MgCd₄Te₅ in Imm2, +1.2% equibiaxial strain in (010) | MACE-MPA-0 (machine-learned potential) | energy relative to the unstrained structure 1.841 meV/atom | mean in-plane stress (negative in compression) 0.678 GPa
Hf₂ZrSe₆ in P3̄m1, -0.8% equibiaxial strain in (0001) | SevenNet-0+D3(BJ) (machine-learned potential) | volume per atom 23.9 Å^3/atom
TiZrO₄ in Pmmn | DFT-LDA (remark: doubtful) | electron effective mass m* 0.87 m_e
Ni₂NBr in P3m1, 15 GPa | DFT (PBEsol) | lattice constant a 3.140 Å | unit-cell edge length c 5.823 Å | volumetric mass density 7.056 g/cm^3 | mean nearest-neighbour distance 1.916 Å | shortest N–X distance (X in the first shell) 1.731 Å | largest N–ligand distance in the first coordination shell 1.816 Å
GaSc₄Al₂N₇ in I4mm | DFT (PBE) | electron effective mass m* 0.24 m_e
Nb₂ZrTiO₈ in Pmm2 | DFT (PBEsol) | volume per atom 10.3 Å^3/atom
MgZn₂Te₃ in P6₃mc, using the CdZn₂Te₃ cell parameters | DFT (PBEsol) | mean nearest-neighbour distance 2.661 Å | average of the 4 shortest interatomic distances from the Mg site 2.756 Å
VRuSb in F4̄3m, using the NbRuSb cell parameters | HSE06+SOC | theoretical band gap 1.02 eV
VRe₃ in Cmmm | DFT (PBEsol) | density of states N(E) averaged over approximately EF ± 0.2 eV 0.915 states/eV per atom | avg. Fermi velocity vF 5.272 10⁵ m/s
CaMnSe₃ in I4/m | DFT (PBEsol) (remark: not the ground state; doubtful: it includes the strain energy of another functional's geometry) | formation energy per atom -0.92 eV per atom
GeBiSbTe₄, free-standing 2D crystal | GLLB-SC | theoretical direct gap Eg,dir 1.547 eV
ScAuGe in P4₂/mmc | PET-OMat-S (machine-learned potential) | volume per atom 21.5 Å^3/atom; vs experiment: ScAuGe (P63mc): volume = 18.34 Å³/atom (diffraction)
MgZnSeTe in Pmm2 | hybrid DFT (HSE06) | theoretical band gap 2.23 eV
Ba₂TiMnO₆ in P4/mmm, using the Sr₂TiMnO₆ cell parameters | DFT (PBE) (remark: doubtful) | density of states N(E) averaged over approximately EF ± 0.2 eV 0.081 states/eV per atom | spin polarization P close to the Fermi level 99.19 %
Li₄AgCuP₂ in R3m | hybrid DFT (HSE06) | theoretical band gap 1.46 eV
Pt₃Zn₃AlSn in Amm2 | PET-OMAD-S (machine-learned potential) (remark: without LO-TO splitting) | highest optical phonon frequency at Γ 343 cm-1
InGaPSb in P3m1, +1.2% biaxial strain in the (0001) plane | DFT (PBEsol) | energy relative to the unstrained structure 2.991 meV/atom | mean in-plane stress (negative in compression) 1.518 GPa
PtAu4 in Im-3m, on the lattice of PtHg4 | DFT (r2SCAN) (remark: doubtful) | density of states N(E) averaged over approximately EF ± 0.2 eV 0.459 states/eV per atom
HgTe in P3₂21, biaxially strained by +1% in the (0001) plane, cell otherwise fixed | GW (G0W0@PBE) | theoretical band gap 1.28 eV; vs experiment: unstrained HgTe (phase not stated): band gap = 0.0 eV (zero-gap material)
CoNiAl₂ in P2/m | MACE-MPA-0 (machine-learned potential) | lowest optical-branch frequency at the BZ center (negative for an imaginary mode) 82.09 cm-1
Li₈IrO₆ in P6₃cm | MACE-MPA-0 (machine-learned potential) (remark: without LO-TO splitting) | highest optical phonon frequency at Γ 699 cm-1
CaCdC₂O₆ in R3̄, +1% equibiaxial strain in (101̄0) | PET-OMat-S (machine-learned potential) | energy relative to the unstrained structure 0.863 meV/atom | mean in-plane stress (negative in compression) 1.125 GPa
Sc₅InN₆ in Cmmm, biaxially strained by +2% in the (100) plane, cell otherwise fixed | AM05 | theoretical band gap 0.33 eV
wurtzite GaN in P6₃mc, +3% equibiaxial strain in (0001) | GLLB-SC | hole effective mass mh* harmonically averaged over directions 0.368 m_e; vs experiment: unstrained GaN (hexagonal, P63mc): hole mass = 0.8 m_e (300 K)
CdSiCS in P3m1, -0.5% strain applied along the [0001] axis | DFT (PBEsol) (remark: without LO-TO splitting) | highest optical phonon frequency at Γ 647 cm-1
SiGe in P-6m2, +2% uniaxial strain along [11-20] | DFT (PBEsol) | lattice constant a 3.907 Å | unit-cell edge length c 6.427 Å | volumetric mass density 3.889 g/cm^3 | mean nearest-neighbour distance 2.380 Å | shortest Si–X distance (X in the first shell) 2.365 Å | largest Si–ligand distance in the first coordination shell 2.412 Å
fluorite-type SnO₂ | DFT (PBE) | formation energy per atom -1.32 eV per atom; vs experiment: SnO2 (tetragonal, P42/mnm): formation enthalpy = -580.7 kJ/mol (298 K)
ZrS₂, free-standing 2D crystal, both in-plane lattice constants changed by +1% | DFT (PBE) | IP 6.52 eV
K₃NbO₈ in I4̄2m, biaxially strained by +2% in the (110) plane, cell otherwise fixed | PET-OMAD-S (machine-learned potential) | energy relative to the unstrained structure 2.246 meV/atom | mean in-plane stress (negative in compression) 1.151 GPa
Pd₃Au₃Sn₂ in Pmm2, 8 GPa | PET-OMat-S (machine-learned potential) | volume per atom 16.9 Å^3/atom
Ti₃Nb₂C₂N₃ in Imm2, -2.25% equibiaxial strain in (001) | DFT (PBEsol) | volume per atom 9.7 Å^3/atom
rock-salt TiN in Fm3̄m, -0.5% strain applied along the [001] axis | DFT (r2SCAN) | lowest optical-branch frequency at the BZ center (negative for an imaginary mode) 517.2 cm-1